formula & symmetry & case & functional & remark & total magnetic moment per atom [Bohr magnetons per atom] & experimental value \\
\hline
NiRhF6 & R-3 & - & MS0 & - & 0.38 & - \\
BaNi2Sn2O7 & I4/mmm & - & r2SCAN+rVV10 & not the ground state & 0.33 & - \\
MnRh2Ga & Fm-3m, No. 225 & -0.75% uniaxial deformation along [001] & BEEF-vdW & - & 1.05 & - \\
BaCu3O4 & Cmmm, No. 65 & +4.5% [001] uniaxial strain, lateral dimensions fixed & sX-LDA & doubtful & 0.12 & - \\
Zr2VAl3 & R-3m, No. 166 & -2.4% uniaxial deformation along [0001] & HSE12s & - & 0.32 & - \\
Co2Si & Fm-3m & - & r2SCAN+rVV10 & - & 0.27 & - \\
Fe3Co4Ge & P4/mmm & at 4 GPa & DFT-PBEsol & - & 1.76 & - \\
V3Nb3Pt2 & R32, No. 155 & same cell size and shape as Ta3Nb3Pt2 & BLYP & - & 0.17 & - \\
Eu2Bi3 & Immm, No. 71 & - & DFT-HSE06 & - & 2.80 & - \\
Fe4BiAs & Imma, No. 74 & - & PBEsol+SOC & - & 1.67 & - \\
MnFeSe2 & P-4m2, No. 115 & - & rVV10+SOC & doubtful: the run may have ended in a false, metastable or unconverged electronic or spin state & 0.85 & - \\
CoZrF6 & R-3, No. 148 & - & DFT-r2SCAN & - & 0.38 & - \\
rhombohedral BiFeO3 & - & biaxially strained by -3% in the (0001) plane & PBEsol+SOC & - & 0.00 & BiFeO3 (perovskite): saturation moment per atom = 0.01 μB (in a saturating field, 5 K, weak ferromagnetism of canted antiferromagnet, epitaxial film, SQUID magnetometry) \\
L12 Mn3Ge & - & - & DFT-r2SCAN & - & 2.34 & Mn3Ge (D0_22, I4/mmm): saturation moment per atom = 0.23 μB (298 K, composition Mn3.4Ge) \\
Mn2CoAl & F-43m, No. 216 & biaxially strained by +3% in the (110) plane & DFT-r2SCAN & doubtful: the run may have ended in a false, metastable or unconverged electronic or spin state & 2.00 & unstrained Mn2CoAl (F-43m): saturation moment per atom = 0.515 μB (polycrystal, 5 K, SQUID VSM magnetisation) \\
Fe3IrN & Pm-3m, No. 221 & - & DFT-r2SCAN & - & 1.88 & - \\
Fe2Ga2S5 & P-3m1, No. 164 & +2.4% [11-20] uniaxial strain, lateral dimensions fixed & r2SCAN+rVV10 & not the ground state & 0.89 & - \\
CoCuPd8 & Cmmm, No. 65 & P = 6 GPa & vdW-DF & - & 0.39 & - \\
Rh2FeGa & P4/mmm, No. 123 & - & DFT-HSE06 & - & 1.17 & - \\
L12-ordered CoPt3 & - & biaxially strained by +3% in the (001) plane & r2SCAN+SOC & doubtful: the run may have ended in a false, metastable or unconverged electronic or spin state & 0.82 & unstrained Co0.25Pt0.75 (Pm-3m): saturation moment per atom = 0.61 μB \\
NaMnSb & P4/nmm, No. 129 & -1% uniaxial deformation along [100] & r2SCAN+rVV10 & - & 0.00 & - \\
MgNbCo2 & P4/mmm, No. 123 & - & AM05 & - & 0.13 & - \\
L12 CrNi3 & Pm-3m & - & DFT-HSE06 & - & 1.25 & - \\
Gd3GaO & Pm-3m, No. 221 & -3.6% uniaxial deformation along [001] & DFT-HSE06 & not the ground state & 4.52 & - \\
FeSb2 & I4/mcm, No. 140 & - & DFT-r2SCAN & - & 0.88 & - \\
LaCo2Si2 & I4/mmm, No. 139 & same cell size and shape as LaOs2Si2 & DFT-PBEsol & - & 0.23 & - \\
CaIrRhO6 & P312 & on the lattice of BaIrRhO6 & DFT-PBEsol & - & 0.22 & - \\
Mn3HgSe2Te2 & P3m1, No. 156 & - & DFT-PBEsol & not the ground state & 1.86 & - \\
V4GeSn3 & P-43m, No. 215 & - & r2SCAN+rVV10 & not the ground state & 1.41 & - \\
VCu7 & Fm-3m & - & DFT-r2SCAN & - & 0.38 & - \\
La2CrCoO6 & R-3, No. 148 & - & HSE03 & - & 0.70 & - \\
Fe2Ta2TeSe5 & Pm, No. 6 & - & HSE06+D3(BJ) & not the ground state & 0.58 & - \\